AlAgTe2 (space group #31) was studied in MACE-MPA-0 (machine-learned potential), where its cell volume per atom equals 31.8 Å^3/atom. Experimentally, AlAgTe2 (I-42d) has a volume of 29.31 Å³/atom (diffraction).